Calculated properties

When Al$_{3}$CuPd$_{2}$ (P$\bar{3}$m1) is calculated with MACE-MPA-0 (machine-learned potential), the elastic stiffness c44 is 31.24 GPa, the Poisson's ratio (Hill) is 0.387, the longitudinal wave velocity of the polycrystalline aggregate is 5.136 km s⁻¹, the isotropic aggregate V$_{S}$ is 2.208 km s⁻¹ and the θ$_{D}$ from the mean sound velocity is 308.7 K.

We ran HSE06 on ZnNb$_{5}$ (P$\bar{6}$2m) and found that its DOS within ~0.2 eV of E$_{F}$ is 0.986 states/eV per atom.

When ordered Ca$_{4}$Sn$_{0.5}$Ge$_{0.5}$P (I4/mmm) (at 3 GPa) is calculated with HSE06, the DOS within ~0.4 eV of E$_{F}$ is 0.316 states/eV per atom.

When In$_{2}$H$_{2}$O$_{2}$SeS (Pm) is calculated with r²SCAN, the softest optical mode frequency at q = 0 (negative if unstable) is 65.24 cm⁻¹, the mean clamped-ion dielectric constant is 4.676 and the n$_{avg}$ (long-wavelength limit, mean over directions) is 2.162.

We ran r2SCAN-L on Al$_{4}$Pt$_{3}$Co (R3) (at 6 GPa) and found that its calculated band gap is 0.00 eV.

When BaZrO3 (I4/mcm) is calculated with rigid-ion Morse (force field) (remark: doubtful), the atomic volume is 14.8 Å³ per atom. In experiments on BaZrO3 (Pm-3m), the volume is 14.73 Å³/atom (diffraction).

We ran GLLB-SC on ZnMoN2 (P63/mmc) and found that its directionally averaged hole effective mass (harmonic mean) is 0.759 m_0.

When beta-cristobalite SiO$_{2}$ (I$\bar{4}$2d) (+4.5% shear strain between [110] and [001]) is calculated with PET-OMat-S+D3(BJ) (machine-learned potential) (remark: without LO-TO splitting), the highest optical phonon frequency at Γ is 1085 cm⁻¹. Experiment gives unstrained SiO2 (rutile (stishovite), P42/mnm) a highest zone-centre phonon of 967 cm⁻¹ (Raman scattering).